Calculated properties

1. monoclinic SrBi2O4 [C2/m], freestanding sheet, 2 monolayers: PBE+D3(BJ) calculated energy band gap 2.5 eV
2. perovskite RbMnF3 [Pm-3m]: hybrid DFT (HSE06) (remark: not the ground state) magnetic moment per atom 1.0 μB/atom
3. rhombohedral YIn3Al4O12 [R3]: DFT-PBEsol calculated energy band gap 2.8 eV
4. triclinic Ti6CN5 [P-1], neutral nitrogen monovacancy (site 3 of 3), 24-atom supercell, elemental reference states: DFT-PBEsol defect formation enthalpy ΔH_f 2.9 eV
5. orthorhombic FeCoNi2 [Pmm2], (110) surface, 8.1 Å thick film: DFT-PBE average nearest-neighbour interatomic distance 2.440 Å, separation of the film's two opposite outermost atomic planes 6.143 Å, shortest interatomic contact 2.419 Å
6. 1T-TaS2, freestanding sheet, 2 monolayers: DFT (LDA) work function φ 5.4 eV [experiment: TaS2 (P-3m1): work function = 5.2 eV]
7. B4 MgSe, (11-20) surface, 8.4 Å thick film: HSE06@PBE calculated energy band gap 3.8 eV [experiment: bulk MgSe (zincblende, F-43m): band gap = 4.0 eV]
8. orthorhombic Ba2TiSnO6 [Amm2], neutral oxygen monovacancy (next to 1 Ti), 30-atom supercell, elemental reference states: DFT-PBEsol defect formation enthalpy ΔH_f 5.5 eV
9. rhombohedral Ga4Al3As7 [R3m]: DFT (r2SCAN) a-axis length 4.012 Å, cell parameter along the c axis 68.75 Å
10. tetragonal LaBiPb2 [P4/mmm]: DFT (r2SCAN) (remark: doubtful: the cell and its end members may not have kept one structure) mixing enthalpy with respect to Pm-3m LaPb3 and Pm-3m LaBi3 5.778 meV/atom
11. trigonal Ti2CrN3 [P-3m1]: DFT-PBEsol DOS within ~0.4 eV of E_F 0.480 states/eV per atom, spin polarization near E_F 10.56 %, largest local magnetic moment (spin contribution) 2.038 μB
12. Li2MgMn3O8 [R-3m]: vdW-DF calculated maximum bandgap in the neighbourhood of the Fermi energy 0.964 eV, calculated occupied-unoccupied gap 0.964 eV
13. SrCaIr3O8 [R3m]: DFT-PBEsol a-axis length 6.300 Å, cell parameter along the c axis 15.15 Å
14. HfZrCN [P21/m], (010) surface, 9.7 Å film: DFT-PBE work function φ 3.2 eV
15. tetragonal ZrSiO4 [I4_1/amd], (110) surface, 9.3 Å thick film: HSE06@PBE calculated energy band gap 6.5 eV [experiment: bulk ZrSiO4 (body-centred tetragonal, I41/amd): band gap = 6.5 eV (approximate)]
16. orthorhombic CdZn4SSe4 [Imm2], (100) surface, 4.1 Å thick film: HSE06@PBE calculated energy band gap 3.3 eV
17. WC-type NbN, (11-20) surface, 7.3 Å thick film: DFT (r2SCAN) DOS within ~0.2 eV of E_F 0.507 states/eV per atom
18. tetragonal Zn2SeS [P-4m2], substitutional iodine on the sulfur site, substituted fraction x = 1/8: DFT (r2SCAN) a-axis length 3.971 Å, cell parameter along the c axis 5.597 Å, avg. dopant–NN distance (4 neighbors) 2.810 Å, change in average atomic volume 4.596 %
19. In2GaSb3 [P3m1]: DFT-PBEsol heat of formation -0.1 eV atom⁻¹
20. Ge2SSe [P21/m]: rev-vdW-DF2 a-axis length 4.358 Å, unit-cell edge length b 3.785 Å, cell parameter along the c axis 10.75 Å, ρ 4.799 g/cm^3, average nearest-neighbour interatomic distance 2.494 Å, lattice angle β of the conventional cell 90.82 deg
21. orthorhombic Al6As4BiSb [C222]: DFT-PBEsol electron effective mass m* 0.10 mₑ
22. tetragonal Bi2O2Se [I4/mmm], (101) surface, 7.4 Å thick film: DFT (LDA) calculated energy band gap 1.6 eV
23. In4Se3S [Pm-3m]: PET-MAD-S 1.6 (machine-learned potential) v_t (polycrystal) 1.914 km s⁻¹, θ_D^el 219.4 K
24. Cs3RbBr2I2 [R-3m]: DFT-PBEsol calculated maximum bandgap in the neighbourhood of the Fermi energy 3.807 eV, calculated occupied-unoccupied gap 3.807 eV